MgAl2O4 spinel, -4.5% uniaxial strain along [111]
functional: DFT (PBEsol)
remark: without LO-TO splitting
highest-frequency Γ mode without LO–TO splitting: 773 1/cm
experimental value: unstrained MgAl2O4 (cubic spinel, Fd-3m): highest zone-centre phonon = 782 cm⁻¹ (single crystal, Raman spectroscopy)

ZrRhAl2 (Cmcm, No. 63)
functional: DFT (PBEsol)
compression modulus: 143 GPa

V3Cu (Cmmm, No. 65), at 20 GPa
functional: DFT-LDA
remark: without LO-TO splitting
highest-frequency Γ mode without LO–TO splitting: 320 1/cm

ordered Cd0.25Zn0.75S0.5Te0.5 (R3m, No. 160)
functional: DFT-LDA
formation enthalpy: -0.54 eV atom⁻¹

In (I4/mmm)
functional: DFT (r2SCAN)
electronic density of states near the Fermi level (within about 0.2 eV): 0.446 states/eV per atom
mean Fermi velocity ⟨v_F⟩: 15.47 10⁵ m/s

Cd3SSe2 (P3m1, No. 156)
functional: DFT (PBEsol)
cell volume per atom: 27.0 Å³/atom

skutterudite CoSb3
functional: DFT (PBEsol)
theoretical min. direct gap: 0.274 eV
experimental value: band gap = 0.03 eV (skutterudite, ultraviolet photoemission spectroscopy)

Ti3Mo (Cmmm, No. 65)
functional: DFT (PBEsol)
remark: without LO-TO splitting
highest-frequency Γ mode without LO–TO splitting: 262 1/cm

Nb4Cu (Fmmm, No. 69), on the lattice of Nb4Au
functional: DFT (PBEsol)
lowest optical phonon frequency at Γ (imaginary shown as negative): 63.45 1/cm

MgLaNi2P2 (P-3m1, No. 164), -1.5% biaxial strain in the (11-20) plane, other dimensions held
functional: DFT-LDA
electronic density of states near the Fermi level (within about 0.2 eV): 0.442 states/eV per atom
E_strained − E_unstrained: 6.848 meV per atom
average in-plane stress (σ_xx + σ_yy)/2 (tensile > 0): -4.966 GPa

MgNiO2 (P4/mmm)
functional: DFT (PBEsol)
remark: doubtful
formation enthalpy: -1.67 eV atom⁻¹

BaCoIrO6 (P312, No. 149)
functional: PET-OMat-S (machine-learned potential)
isotropic shear modulus μ (Hill approximation): 36.40 GPa
Young's modulus (Voigt–Reuss–Hill average): 96.52 GPa
ω_max(Γ) of the simulation cell: 688.6 1/cm
mixing energy relative to BaIr2O6 and BaCo2O6 in the P-31m structure: -76.42 meV per atom
ν_H: 0.326
isotropic aggregate V_P: 4.794 km/s

Ca2Zn3Al (Cm, No. 8)
functional: SG4
electronic density of states near the Fermi level (within about 0.2 eV): 0.462 states/eV per atom

InAl2N3 (I-4m2, No. 119), +1% biaxial strain in the (001) plane
functional: DFT (PBEsol)
remark: without LO-TO splitting
highest-frequency Γ mode without LO–TO splitting: 702 1/cm

MgLa2GeO6 (R-3, No. 148), at 5 GPa
functional: hybrid DFT (HSE06)
lowest optical phonon frequency at Γ (imaginary shown as negative): 37.97 1/cm

HgSbO2F (P2_1/m, No. 11)
functional: MS-PBEl
hole effective mass m_h* harmonically averaged over directions: 1.109 mₑ

RbCaH2F (P4/mmm), -0.8% uniaxial strain along [100]
functional: N12
ε(0): 12.2

WMoVC3 (P-6, No. 174)
functional: hybrid DFT (HSE06)
lowest optical phonon frequency at Γ (imaginary shown as negative): 200.3 1/cm

ordered In0.75Al0.25As0.5Sb0.5 (P3m1, No. 156)
functional: DFT (PBEsol)
remark: without LO-TO splitting
highest-frequency Γ mode without LO–TO splitting: 328 1/cm

Be2Cd3STe4 (Imm2, No. 44)
functional: DFT (r2SCAN)
lowest optical phonon frequency at Γ (imaginary shown as negative): 31.45 1/cm
average electronic part of the relative permittivity: 7.207
n_avg (long-wavelength limit, mean over directions): 2.685

GaAlN2 (I-42d), +2.4% biaxial strain in the (100) plane
functional: MS-B86bl
cell volume per atom: 11.3 Å³/atom

Heusler ScCo2Sn
functional: PBEsol+SOC
net spin moment: 0.26 μB/atom
experimental value: saturation moment per atom = 0.255 μB (at 4.2 or 5 K)

Ag5BrI4 (I4/mmm), +2% biaxial strain in the (110) plane
functional: DFT (PBEsol)
cell volume per atom: 26.7 Å³/atom

InGa4N2As3 (R3m, No. 160)
functional: PET-OMat-S (machine-learned potential)
remark: without LO-TO splitting
highest-frequency Γ mode without LO–TO splitting: 560 1/cm